First-principles data

| Crystal | Symmetry | System | Theory | Remark | Result | measured |
|---|---|---|---|---|---|---|
| ZrSiO4 | I41/amd | (110) surface, 4.6 Å film | PBEsol | doubtful: it includes the strain energy of another functional's geometry | γ<sub>surf</sub> 1.42 J/m² | - |
| K<sub>2</sub>Se | I4/mmm | phosphorus substituting for selenium (P<sub>Se</sub>), +1.5% (001) epitaxial strain, dopant fraction 1/8 | MACE-MPA-0 (machine-learned potential) | doubtful | substitutional energy 2.78 eV | - |
| Al<sub>5</sub>InN<sub>6</sub> | R3 | - | PBEsol | - | average volume per atom 11.2 Å3/atom | - |
| Co<sub>2</sub>Cu<sub>2</sub>Ni<sub>3</sub> | R3m | - | PET-OMat-S (machine-learned potential) | - | bulk modulus B 183 GPa | - |
| CaGe2 | P-3m1 | - | PBEsol | doubtful: it includes the strain energy of another functional's geometry | formation enthalpy -0.51 eV per atom | - |
| BGaP<sub>2</sub> | P-4m2 | - | SevenNet-0+D3(BJ) (machine-learned potential) | doubtful: the cell and its end members may not have kept one structure | excess enthalpy over a mechanical mixture of F-43m GaP and F-43m BP 172.1 meV atom⁻¹ | - |
| Cu<sub>3</sub>O<sub>4</sub>Sn | - | 2D sheet | PBEsol | - | electronic density of states near the Fermi level (within about 0.4 eV) 0.440 states/eV per atom | - |
| Cu<sub>3</sub>Sn | P6<sub>3</sub>/mmc | - | PET-MAD-S 1.6 (machine-learned potential) | - | formation enthalpy 0.03 eV per atom | Cu3Sn (ε): formation enthalpy = -30 kJ/mol |
| W2C | P-31m | F substituting for C (site 1 of 2), 1 in 9 | WC | - | electronic density of states near the Fermi level (within about 0.4 eV) 0.598 states/eV per atom | - |
| chalcopyrite As<sub>2</sub>GeZn | - | - | SevenNet-l3i5 (machine-learned potential) | - | average volume per atom 23.6 Å3/atom | volume = 22.40 Å³/atom (diffraction) |
| rosiaite-type O<sub>6</sub>PbSb<sub>2</sub> | - | - | PBE | - | cell parameter a 5.382 Å; c-axis lattice parameter 5.471 Å | a = 5.295, c = 5.372 Å (single crystal, single-crystal X-ray diffraction) |
| Li<sub>3</sub>Na<sub>5</sub>O<sub>4</sub> | P-43m | - | PBEsol | doubtful | directional harmonic mean hole mass ⟨1/m<sub>h</sub>*⟩⁻¹ 1.498 m_e | - |
| AsB<sub>3</sub>BiSb (11-20) | P3m1 | t<sub>film</sub> = 3.7 Å | PBE | doubtful: it includes the strain energy of another functional's geometry | γ<sub>surf</sub> 0.67 J/m² | - |
| CHf<sub>2</sub>N<sub>3</sub>Ti<sub>2</sub> | R-3m | - | PBEsol | - | formation enthalpy -1.71 eV per atom | - |
| ZnWO4 | P2/c | (001) surface, 4.9 Å film | HSE06@PBE | - | EA 3.27 eV | - |
| Al2NP | P3m1 | (11-20) surface, 3.5 Å film | PBEsol | - | VBM depth below vacuum 5.76 eV | - |
| C<sub>3</sub>NbTa<sub>5</sub> | P1 | neutral tantalum monovacancy (V<sub>Ta</sub>) (site 2 of 5), supercell size: 36 atoms | r²SCAN | - | electronic density of states near the Fermi level (within about 0.4 eV) 0.371 states/eV per atom | - |
| InO<sub>4</sub>ScZn | Imma | gallium substituting for scandium (Ga<sub>Sc</sub>), 1 out of 4 | PBE | - | substitutional energy 4.17 eV | - |
| AlCoIr<sub>2</sub> | P-3m1 | iron substituting for cobalt (Fe<sub>Co</sub>), 1 out of 8 | PBE | - | electronic density of states near the Fermi level (within about 0.4 eV) 0.833 states/eV per atom; electron spin polarization in an energy window around E<sub>F</sub> 2.11 %; total spin moment m<sub>s</sub> of the cell 1.05 μ_B; largest local spin magnetic moment μ<sub>spin</sub> 2.839 μ_B | - |
| Fe<sub>3</sub>Ni<sub>2</sub> (0001) | R-3m | t<sub>film</sub> = 4.0 Å | r²SCAN | - | calculated VBM–CBM gap 0.00 eV | - |
| α-PbO2-type GeO<sub>2</sub> (001) | - | t<sub>film</sub> = 9.6 Å | RPBE | doubtful: it includes the strain energy of another functional's geometry | γ<sub>surf</sub> 0.91 J/m² | - |
| cubic O<sub>3</sub>SrTi | - | neutral hydrogen at an interstitial site (H<sub>i</sub>), vs. pure elements, 40 atoms/cell | revPBE | doubtful: it includes the strain energy of another functional's geometry | E<sub>f</sub> 3.58 eV | - |
| Si<sub>4</sub>VW (010) | Cmmm | t<sub>film</sub> = 15.6 Å | PET-OMAD-S (machine-learned potential) | - | γ<sub>surf</sub> 2.45 J/m² | - |
| AsHg<sub>3</sub>ISe<sub>4</sub> | P6<sub>3</sub>mc | 2D sheet, 1 layer thick | revPBE+D3 | doubtful | VBM depth below vacuum 5.54 eV | - |